Computed values

DFT-HSE06 predicts that rhombohedral ScInSe$_2$ (R3m, #160) has a theoretical smallest direct gap of 1.829 eV.
BEEF-vdW predicts that monoclinic C$_7$H$_8$N$_4$Te (P2$_1$, #4) (under 3 GPa pressure) has a theoretical smallest direct gap of 1.264 eV.
CAM-B3LYP gives Pb2SeS (P4/mmm) a theoretical smallest direct gap of 3.166 eV. In experiments on PbS0.5Se0.5 (alloy, Fm-3m), the band gap is 0.33 eV (300 K).
MGGAC gives NaCl-type MgSe (under 2 GPa pressure) a theoretical smallest direct gap of 4.828 eV. Experiment gives MgSe (zinc blende, F-43m) at ambient pressure a band gap of 4.05 eV (300 K).